Calculated properties

* ZnCl2 (zinc chloride) (space group R-3m): vdW-DF-C09 second-order elastic constant C33 39.24 GPa, second-order elastic constant C44 11.08 GPa, Poisson's ratio from the Hill-averaged bulk and shear moduli 0.267
* Cd2HgTe3 (space group C222): Stillinger-Weber (force field) average volume per atom 33.9 Å³/atom
* rock-salt InN (space group Fm-3m), at 3 GPa: PBE+rVV10L (remark: without LO-TO splitting) maximum zone-center phonon frequency (no LO-TO splitting) 283 cm⁻¹; vs measured: InN (F-43m): highest zone-centre phonon = 457 cm⁻¹ (film, Raman scattering)
* ZnHg2CdS4 (space group Amm2), (100) in-plane biaxial strain of +4.5%: PET-OMAD-S+D3(BJ) (machine-learned potential) E_strain 28.34 meV/atom, average in-plane normal stress (+ tensile, − compressive) 4.458 GPa
* CaSrPI (space group Pmm2), at p = 1.5 GPa: HSE06 calculated minimum vertical band gap 1.924 eV
* SnTa3 (space group Pm-3m): PET-OMat-S (machine-learned potential) (remark: doubtful: the cell is unstable against strain in DFT) second-order elastic constant C11 157.6 GPa, second-order elastic constant C12 178.4 GPa, second-order elastic constant C44 100.4 GPa
* NbNi9Al2 (space group P4/mmm), +0.75% uniaxial strain along [100]: optB88-vdW E_strain 0.336 meV/atom, uniaxial stress (tension positive) 1.201 GPa
* ZrHfCN (space group P4/mmm), at p = 1.5 GPa: PBEsol a-axis length 3.238 angstrom, c-axis lattice parameter 4.569 angstrom, volumetric mass density 10.25 g/cm³, ⟨dNN⟩ 2.285 angstrom, shortest center-to-vertex distance in the Hf coordination polyhedron 2.285 angstrom, longest center-to-vertex distance in the Hf coordination polyhedron 2.290 angstrom
* MgZnSSe (space group R3m): PBEsol bulk modulus K 79 GPa
* Mo2CrTi3N6 (space group P-6), (0001) in-plane biaxial strain of -1.5%: PBEsol D(E) averaged from about 0.4 eV below to about 0.4 eV above EF 0.294 states/eV per atom, near-EF spin polarization 10.61 %, max. atomic spin moment ms 0.251 μB, E_strain 9.286 meV/atom, average in-plane normal stress (+ tensile, − compressive) -9.812 GPa
* ordered WSe0.25Te1.75 (space group P3m1): rev-vdW-DF2 (remark: doubtful) electron effective mass 0.52 mₑ
* Mg4CdS4Te (space group R3m), (0001) in-plane biaxial strain of -2%: PET-OMAD-S+D3(BJ) (machine-learned potential) E_strain 4.995 meV/atom, average in-plane normal stress (+ tensile, − compressive) -1.691 GPa
* PtLa2GeO6 (space group R-3): PBEsol volumetric mass density 8.471 g/cm³, ⟨dNN⟩ 2.044 angstrom, a-axis length 5.783 angstrom, c-axis lattice parameter 13.03 angstrom, average nearest-neighbor distance at the 6-coordinate Ge site 1.924 angstrom
* Ge2Si5C5 (space group Cm), at p = 1.5 GPa: PBE a-axis length 14.65 angstrom, b lattice parameter 3.265 angstrom, c-axis lattice parameter 6.642 angstrom, volumetric mass density 3.710 g/cm³, ⟨dNN⟩ 1.885 angstrom, shortest center-to-vertex distance in the Ge coordination polyhedron 2.025 angstrom
* sinoite (disilicon dinitride oxide): HSE06@PBE calculated band gap 6.65 eV
* WTiO4 (space group Cmmm), +2% uniaxial strain along [010]: PET-MAD-S 1.6 (machine-learned potential) E_strain 5.627 meV/atom, uniaxial stress (tension positive) 8.220 GPa